At the PBE level, Y2LuScO6 in R3 (R3 chemical order, 23% hetero-pairs) shows a density of 5.971 g/cm3, an avg. NN distance rNN of 2.163 angstrom, a cell length a of 5.652 angstrom and a unit-cell edge length c of 29.78 angstrom.
At the WC level, Zn2SO in Cm (applied [001]–[100] shear of +3%) shows an electron band mass of 0.16 m_0.
According to LDA, In6NP3Sb2 in P3m1 has a mean density of states in a window of roughly ±0.4 eV centred on EF of 0.097 states/eV per atom.
At the PBE level, Ga3AlAsSb3 in P3m1 shows a mean atomic volume of 28.5 Å³ per atom.
According to PBE, chalcopyrite CuAlS2 (+1% [001] uniaxial strain) has a calculated bandgap energy of 1.61 eV. Measurements on unstrained CuAlS2 (I-42d) find a band gap of 3.45 eV.
At the r2SCAN level, cubic CaVO3 in Pm-3m (at 3 GPa) shows a mean density of states in a window of roughly ±0.2 eV centred on EF of 0.295 states/eV per atom and a near-EF spin polarization of 65.27 %.
According to r2SCAN, a sheet of ZrSeTe (+3% biaxial strain in its plane) (remark: doubtful) has an ionization potential of 5.43 eV.
At the r2SCAN+D3(BJ)-ATM level, lisitsynite (KBSi2O6) (external pressure of 1.5 GPa) shows a mean atomic volume of 11.8 Å³ per atom. Experimentally, KBSi2O6 (P212121) at ambient pressure has a volume of 12.23 Å³/atom (diffraction).
According to PBE, Sn3Se4Te2 in P-3m1 has a mean density of states in a window of roughly ±0.2 eV centred on EF of 0.257 states/eV per atom.
At the PET-OMAD-S+D3(BJ) (machine-learned potential) level, ordered GaSe0.75S0.25 in P3m1 shows a mean atomic volume of 22.2 Å³ per atom.
According to PBE, CuScSe2 in I-42d (on the lattice of CuInSe2) has an avg. NN distance rNN of 2.519 angstrom and a ⟨d⟩ from the Sc site to its 4 NNs of 2.605 angstrom.
According to PBE, Cr3GaO in Pm-3m (fixed Cr3GaN cell) has a magnetic moment of 0.06 μB per atom.
According to r2SCAN+rVV10, W3MoSSe7 in P3m1 (-1% (0001) biaxial strain) has a hole effective mass (harmonic mean over directions) of 1.045 m_0.
At the MACE-MPA-0 (machine-learned potential) level, Pd2GeSi in Pmn21 shows a mean atomic volume of 15.5 Å³ per atom.
According to MACE-MPA-0 (machine-learned potential), YLu3Ni4Sb4 in P-43m (external pressure of 9 GPa) (remark: without LO-TO splitting) has a highest optical phonon frequency at Γ of 240 cm-1.
At the PBE level, ordered Si0.25Ge0.75 in P3m1 (-1.5% (0001) biaxial strain) shows a mean atomic volume of 22.4 Å³ per atom.
At the PBEsol level, MnZnS2 in Cm (-0.75% biaxial strain in the (001) plane) shows a distance from Mn to its farthest first-shell neighbor of 2.363 angstrom and a strain perpendicular to the (001) plane of 0.618 %.
According to LDA, InGaPAs in R3m has a mean atomic volume of 23.8 Å³ per atom.
At the PBE level, ordered Sc0.5Ga0.5N in R-3m (+0.75% [0001] uniaxial strain) shows an average strain perpendicular to the loading direction of -0.126 %.
At the SCAN level, fcc Mo (remark: doubtful: the cell is unstable against strain in DFT) shows a C11 of 88.71 GPa, a C12 of 339.5 GPa and a C44 of -42.67 GPa.
At the WC level, Ba2ZrPbO6 in Fm-3m shows an electron band mass of 0.37 m_0.
According to PBEsol, magnesiochromite (MgCr2O4) (fixed MgTi2O4 cell) has a ν (Hill average) of 0.297, a speed of sound (longitudinal, polycrystalline) of 7.770 km/s, an isotropic aggregate VS of 4.176 km/s and a Debye characteristic temperature from elastic data of 630.1 K.
According to PBE, WTiC in Pna21 has a mean density of states in a window of roughly ±0.4 eV centred on EF of 0.448 states/eV per atom.
At the PET-OMat-S (machine-learned potential) level, In6PSb5 in P-4m2 shows a C44 of 26.02 GPa, a ν (Hill average) of 0.296, an empirically predicted hardness HV of 2.901 GPa, a speed of sound (longitudinal, polycrystalline) of 3.537 km/s, an isotropic aggregate VS of 1.905 km/s and a Debye characteristic temperature from elastic data of 194.1 K.